| formula | symmetry | system | observed | method | remark | result |
|---|---|---|---|---|---|---|
| tetragonal ordered AlAs₀.₅P₀.₅ | P4̄m2, no. 115 | uniaxially strained by +3% along [001], zero transverse strain | - | PBE+D3(BJ) | - | static relative permittivity 11.0 |
| hexagonal CrC (chromium monocarbide) | P6̄m2, no. 187 | cell parameters taken from MoC | - | PBE | - | net magnetic moment μ 0.00 Bohr magnetons per atom |
| cubic CSi₇ | P4̄3m, no. 215 | - | - | r2SCAN | - | Poisson's ratio from the Hill-averaged bulk and shear moduli 0.206; HV (empirical estimate) 12.50 GPa; polycrystalline longitudinal elastic wave velocity vl 9.448 km s⁻¹; aggregate shear-wave velocity VS 5.746 km s⁻¹; Debye temperature from elastic constants 731.2 K |
| orthorhombic BGaO₂S | Ima2, no. 46 | - | - | rSCAN | - | computed lowest direct bandgap 2.715 eV |
| CsCl-type cobalt aluminide | - | - | - | r2SCAN | - | volume 11.3 Å³/atom |
| rhombohedral CdMgSe₅Zn₃ | R3m, no. 160 | - | - | LDA | - | computed lowest direct bandgap 0.700 eV |
| cubic FePt | Pm3̄m, no. 221 | - | FePt (tetraferroplatinum, tetragonal, P4/mmm): density 15.16 g/cm³ | LDA | not the ground state | volumetric mass density 15.73 g cm⁻³; mean nearest-neighbour distance 2.582 Å; cell parameter a 2.981 Å; Pt-site bond length averaged over the 8 nearest neighbours 2.582 Å |
| tetragonal Ge₂Si | I4̄m2, no. 119 | under biaxial strain of -1% in the (110) plane | - | PBE0@PBE | - | computed Eg 1.45 eV |
| orthorhombic ordered Zr₀.₅Ti₀.₅O₂ | Pmn2₁, no. 31 | under biaxial strain of -1% in the (001) plane | - | PET-MAD-S 1.6 (machine-learned potential) | - | volume 18.8 Å³/atom |
| In4Se3S | P3m1 | - | - | PBE+D3(BJ) | doubtful | volumetric mass density 5.238 g cm⁻³ |
| monoclinic SiBr₃ (hexabromodisilane) | C2/m, no. 12 | - | - | HSE06@PBE | - | computed Eg 5.11 eV |
| tetragonal IMgS₂Sc | I4̄m2, no. 119 | (001) in-plane biaxial strain of +1.5%, no out-of-plane cell relaxation | - | PBE0 | - | computed lowest direct bandgap 3.876 eV |
| HfZrTi2O8 | Pm | +1.6% biaxial strain in the (001) plane | - | GLLB-SC | doubtful | hole effective mass mh* harmonically averaged over directions 3.751 mₑ |
| MoVS4 | - | sheet, -0.8% uniaxial strain in its plane, at right angles to a shortest lattice vector | - | PW91 | - | electron work function 5.90 eV |
| hexagonal close-packed yttrium | - | - | - | r2SCAN | - | lowest zone-centre optic mode frequency (negative when imaginary) 84.73 cm-1 |
| Y2FeCo3B4 | C222 | +2.4% uniaxial strain along [001] | - | vdW-DF | - | volume 12.6 Å³/atom |
| monoclinic Ta₂O₅ (tantalum pentoxide) | C2/m, no. 12 | under biaxial strain of -0.5% in the (001) plane | - | LDA | - | CBM effective mass 0.43 mₑ |
| hexagonal NbS₄W | P6̄m2, no. 187 | under biaxial strain of -0.5% in the (0001) plane | - | PBE+D3(BJ) | - | lowest zone-centre optic mode frequency (negative when imaginary) 28.42 cm-1 |
| beta-germanium nitride | - | under biaxial strain of +2.4% in the (0001) plane | unstrained Ge3N4 (phase not stated): density 5.25 g/cm³ (300 K); unstrained Ge3N4 (β, P63/m): a = 8.028, c = 3.077 Å | PBEsol | - | cell parameter a 8.288 Å; c 3.066 Å; volumetric mass density 4.988 g cm⁻³; mean nearest-neighbour distance 1.862 Å; shortest center-to-vertex distance in the N coordination polyhedron 1.859 Å; maximum first-shell N–neighbour separation r_max 1.889 Å |
| trigonal ordered In₀.₅Ga₀.₅N | P3m1, no. 156 | (101̄0) in-plane biaxial strain of +2%, no out-of-plane cell relaxation | In0.5Ga0.5N (alloy, wurtzite, P63mc): band gap 1.75 eV (film, 295 K, optical absorption) | GLLB-SC | - | computed lowest direct bandgap 0.750 eV |
| AuCuSn2 | P-3m1 | +1.6% biaxial strain in the (0001) plane | - | revPBE | - | density of states within about 0.2 eV of the Fermi energy 0.347 states/eV per atom; Fermi-surface average of vF 10.93 10⁵ m/s |
| cubic gallium nitride | - | under biaxial strain of +3% in the (001) plane | unstrained GaN (zincblende, F-43m): electronic permittivity 5.3 (300 K) | r2SCAN | - | lowest zone-centre optic mode frequency (negative when imaginary) 512.2 cm-1; average ε∞ 5.672 |
| rhombohedral AlInNSb | R3m, no. 160 | - | - | PBEsol | doubtful | Fermi-surface average of vF 4.152 10⁵ m/s |
| ordered PtSe₀.₂₅S₁.₇₅ | - | freestanding sheet | - | PBE | doubtful | CBM depth below vacuum 4.70 eV |